rock-salt cadmium oxide; optB88-vdW; bulk modulus K 150 GPa; vs measured: bulk modulus 150 GPa (powder, high-pressure X-ray diffraction)
ordered FeTe$_{0.75}$S$_{1.25}$ (R3); PET-OMat-S (machine-learned potential); bulk modulus K 128 GPa